First-principles data

Crystal & Symmetry & Case & expt. & Method & Remark & Result \\
\hline
CeSnI6 & P-31c & - & - & r2SCAN+rVV10 & - & net magnetic moment 0.00 μB per atom \\
Ba3 O16 Pb3 V4 & P1, #1 & - & - & r2SCAN & - & volume 15.5 Å³ per atom \\
Eu2(OH)F3 & Pmn21 & - & - & r2SCAN & the magnetic order is undecided & largest atomic moment 6.76 μB; magnetisation 1.79 T; lead of parallel spins over the best other order 0.0 meV per magnetic atom \\
Fe1 O6 Sn1 Sr2 & P2$_1$/c, #14 & - & - & r2SCAN+U & - & volume 12.4 Å³ per atom \\
Eu1 N4 P2 & Ama2, #40 & - & - & PBE & - & shear modulus 84.6 GPa; Young's modulus 210 GPa \\
K1 O5 P1 Tc1 & C2/c, #15 & - & - & r2SCAN & - & largest atomic moment 1.61 μB; magnetisation 0.35 T \\
Rb1 Se2 V1 & Fddd, #70 & - & - & PBEsol & - & formation energy -0.89 eV per atom \\
Li5Ge2 & R-3m & - & - & r2SCAN & - & volume 14.8 Å³ per atom \\
Ga1 Li1 Mo2 O8 & P-1, #2 & - & - & PBEsol & - & calculated band gap 3.40 eV \\
F3 Ni1 & P312, #149 & - & - & HSE06 & - & largest atomic moment 1.75 μB; magnetisation 0.00 T; lead of parallel spins over the best other order -7 meV per magnetic atom \\
Cs2 H1 Nb1 O3 & Cm, #8 & - & - & r2SCAN & - & calculated band gap 3.05 eV \\
Br4 Cl1 Cs1 Eu2 & I4/mcm, #140 & - & - & r2SCAN+rVV10 & the magnetic order is undecided & net magnetic moment 1.75 μB per atom \\
Fe1 Mn1 P1 & P4/nmm, #129 & - & - & r2SCAN & - & formation energy -0.47 eV per atom \\
Bi2 Te4 V1 & R-3m, #166 & - & - & r2SCAN+rVV10 & - & net magnetic moment 0.43 μB per atom \\
monoclinic Tm$_2$O$_3$ & - & gap: HSE06, wavelength: 589, thickness: 500 & - & PBE & 4f levels left out & calculated Kane energy of the transition across the least direct gap 1.24 eV \\
LaThSi2 & Amm2 & - & - & r2SCAN & - & net magnetic moment 0.06 μB per atom \\
Sc2ClF5 & P2/m & - & - & r2SCAN+rVV10 & - & shear modulus 18 GPa; Young's modulus 47 GPa \\
Cl3 Cr1 Tl1 & I4/mcm, #140 & - & - & r2SCAN+U & - & formation energy -1.29 eV per atom \\
Rb2CuTaS4 & Fddd & - & - & HSE06 & - & net magnetic moment 0.00 μB per atom \\
Lu1 Si1 Ti1 & P4/nmm, #129 & - & - & r2SCAN & - & net magnetic moment 0.17 μB per atom \\
Bi1 In2 O6 Rb1 & P6$_3$/m, #176 & - & - & r2SCAN & - & calculated least direct gap 2.23 eV \\
F6 Fe1 Pd1 Rb1 & R-3m, #166 & - & - & r2SCAN+U & - & largest atomic moment 4.01 μB; magnetisation 0.00 T; lead of parallel spins over the best other order -73 meV per magnetic atom \\
Ag1 Te1 Tl1 & Pnma, #62 & - & volume = 27.44 Å³/atom (diffraction) & r2SCAN+rVV10 & - & volume 27.7 Å³ per atom \\
Ge1 Mn6 Nb6 & R-3m, #166 & - & - & PBE & - & largest atomic moment 1.38 μB; magnetisation 0.00 T; size of the spin polarisation at Fermi level 0.0 %; lead of parallel spins over the best other order -11 meV per magnetic atom \\